monoclinic FeInRb2O4 [P2_1/m] was studied in PBE+U, where its largest atomic spin magnetic moment equals 4.150 μ_B. tetragonal MnAuKS2 [I-4m2] was studied in DFT (PBE) (remark: not the ground state), where its largest atomic spin magnetic moment equals 4.059 μ_B. tetragonal CeAsO4 [I4_1/a] was studied in DFT (PBEsol), where its largest atomic spin magnetic moment equals 0.900 μ_B. Within DFT (PBE), cubic Co3Hf3Sb4 [I-43d] is found to have a largest atomic spin magnetic moment of 0.050 μ_B. In experiments on BaMnSb2 (I4/mmm), the ordered moment is 3.95 μB (for Mn, at 4 K, by neutron diffraction, on a single crystal). Within DFT (PBEsol), BaMnSb2 [I4/mmm] (at 3 GPa) is found to have a largest atomic spin magnetic moment of 3.530 μ_B. monoclinic Fe5Mn2Li5O12 [C2] was studied in PBE+U, where its largest atomic spin magnetic moment equals 4.250 μ_B. Within PBEsol+D3(BJ), hexagonal In2CuGeO6 [P-6m2] (under biaxial strain of +3% in the (11-20) plane) is found to have a largest atomic spin magnetic moment of 0.582 μ_B. A 2D sheet of NiCl2 was studied in DFT (PBE), where its largest atomic spin magnetic moment equals 1.465 μ_B. Within rev-vdW-DF2, ZnFeSe2 [P-4m2] (+2% uniaxial strain along [001], other dimensions held) is found to have a largest atomic spin magnetic moment of 2.844 μ_B, an E_strained − E_unstrained of 0.584 meV/atom and a σ (uniaxial, tension positive) of 0.500 GPa. Within HSE03, tetragonal CoLiCsF4 [P4/mmm] (P = 1.5 GPa) is found to have a largest atomic spin magnetic moment of 2.583 μ_B. Within r2SCAN meta-GGA, monoclinic CoCsTe2O8 [C2/m] is found to have a largest atomic spin magnetic moment of 3.060 μ_B. Within RPBE, tetragonal Mn2Na2AsSb [P4mm] (under biaxial strain of -2.25% in the (001) plane) is found to have a largest atomic spin magnetic moment of 3.357 μ_B. monoclinic NiLi5Si2O8 [C2] was studied in PBE+U, where its largest atomic spin magnetic moment equals 2.100 μ_B. Within DFT (PBE), orthorhombic VCoC2 [Pnma] is found to have a largest atomic spin magnetic moment of 0.000 μ_B. Within r2SCAN meta-GGA, Cs2Bi2Fe2O7 [P-3m1] is found to have a largest atomic spin magnetic moment of 3.940 μ_B. CdMnSe2 [P3m1] was studied in DFT (PBE), where its largest atomic spin magnetic moment equals 4.306 μ_B. trigonal Zn7NiCo2O10 [P3m1] was studied in PBE+U, where its largest atomic spin magnetic moment equals 2.690 μ_B. Experimentally, unstrained MnPS3 (C2/m) has an ordered moment of 4.43 μB (for Mn, by neutron diffraction). monoclinic MnPS3 [C2/m] (-3% uniaxial deformation along [100]) was studied in rev-vdW-DF2, where its largest atomic spin magnetic moment equals 4.131 μ_B, its E_strained − E_unstrained equals 5.286 meV/atom and its σ (uniaxial, tension positive) equals -2.784 GPa. trigonal ReMo3S5Se3 [P3m1] (+1.6% equibiaxial strain in (0001), other strain components zero) was studied in DFT-LDA, where its largest atomic spin magnetic moment equals 0.000 μ_B. Within DFT (PBE), monoclinic Co2MoAs12 [C2/c] is found to have a largest atomic spin magnetic moment of 0.000 μ_B. Within AM05, rhombohedral SnNiO3 [R-3] is found to have a largest atomic spin magnetic moment of 1.548 μ_B. In the lab, MnSO4 (Cmcm) shows an ordered moment of 4.8 μB (for Mn, 4.2 K, neutron powder diffraction). Within r2SCAN meta-GGA, α-MnSO4 (FM state) is found to have a largest atomic spin magnetic moment of 4.599 μ_B. monoclinic CoBaC2O6 [C2/m] was studied in PBE+U, where its largest atomic spin magnetic moment equals 2.760 μ_B. Sr2LaFe4O8 [Cmmm] was studied in r2SCAN meta-GGA, where its largest atomic spin magnetic moment equals 3.860 μ_B. When MnGe (P213) is measured, the ordered moment is 1.81 μB (for Mn, in a model of a helix of constant moment, at 1.8 K, by neutron diffraction, on a powder). B20-type MnGe was studied in DFT-LDA, where its largest atomic spin magnetic moment equals 2.342 μ_B. Within DFT (PBE), orthorhombic MoZrNb2O8 [Pmm2] is found to have a largest atomic spin magnetic moment of 1.506 μ_B. Measurements on unstrained BaMnO3 (hexagonal, P63/mmc) find an ordered moment of 3 μB (for Mn, 1.8 K). BaMnO3 [R3m] (+1.5% biaxial strain in the (0001) plane) was studied in r2SCAN meta-GGA, where its largest atomic spin magnetic moment equals 2.757 μ_B, its E_strained − E_unstrained equals 4.350 meV/atom and its mean in-plane normal stress in the tension-positive convention equals 3.911 GPa. Within revTPSS, NbTi3O8 [C2/m] (+1.5% biaxial strain in the (001) plane) is found to have a largest atomic spin magnetic moment of 0.239 μ_B. orthorhombic V6O7F5 [Amm2] (Amm2 configuration, 62% heteroatomic pairs) was studied in HSE06 hybrid DFT, where its largest atomic spin magnetic moment equals 1.569 μ_B. Within PBE+U, monoclinic V3Ti2NaO8 [Cm] is found to have a largest atomic spin magnetic moment of 2.500 μ_B. Experiment gives NiSO4 (Cmcm) an ordered moment of 2.1 μB (orthorhombic, for Ni, 4.2 K). Within DFT (PBE), NiSO4 [Cmcm] is found to have a largest atomic spin magnetic moment of 1.611 μ_B. rhombohedral CoInCa3O6 [R-3c] was studied in r2SCAN meta-GGA, where its largest atomic spin magnetic moment equals 0.000 μ_B.